Calculated properties

Calculations on AgBaGa3 [I4mm] with r²SCAN+D3(BJ)-ATM yield a D(E) averaged from about 0.2 eV below to about 0.2 eV above E_F of 0.396 states/eV per atom.
Calculations on a sheet of CdI2-type SiS2 [P-3m1] (3 layers) with HSE06+D3 yield an electron affinity (EA) of 4.75 eV.
Calculations on the (101) surface of LuAg4 [I4/m] (10.5 Å film) with hybrid DFT (HSE06) yield a work function Φ of 4.16 eV.
Calculations on anti-CdI2-type dititanium oxide with TM yield a D(E) averaged from about 0.4 eV below to about 0.4 eV above E_F of 0.393 states/eV per atom.
Calculations on a (100) slab of K3NiO2 [P42/mnm] (film thickness 9.0 Å) with r²SCAN+rVV10 yield a maximum local spin moment of 0.855 μ_B.
With DFT (r2SCAN), we obtain for Y3FeAg [P21/m] a mean atomic volume of 24.9 Å^3/atom.
With BEEF-vdW, we obtain for Sn substituting for Sb in Mn2Ni9Sb [P4/mmm] (1 in 4) (remark: doubtful: it includes the strain energy of another functional's geometry) an energy of substitution of -0.04 eV.
Calculations on GaMg2 [R32] with MACE-MPA-0 (machine-learned potential) yield a mean atomic volume of 20.7 Å^3/atom. Experiment gives GaMg2 (P-62c) a volume of 20.15 Å³/atom (diffraction).
With SCAN, we obtain for the neutral Sn_Ge defect in GeSi5Sn2 [Cmm2] (cell size N_atoms = 32) a theoretical largest eigenvalue gap in the neighborhood of the Fermi level of 0.305 eV and a theoretical HOMO-LUMO gap of 0.305 eV.
With SevenNet-0 (machine-learned potential), we obtain for the In_Ag defect in Ag2PtY [I4/mmm] (1 out of 18) an energy of substitution of -0.18 eV.
With hybrid DFT (HSE06), we obtain for a neutral Bi vacancy (site 2 of 2) in TiBi2FeO6 [R3] (30-atom cell) (remark: doubtful) a theoretical largest eigenvalue gap in the neighborhood of the Fermi level of 3.084 eV and a theoretical HOMO-LUMO gap of 3.084 eV.
With N12, we obtain for the (110) surface of WMo2Ge4Si2 [Fmm2] (8.0 Å film) a work function Φ of 4.38 eV.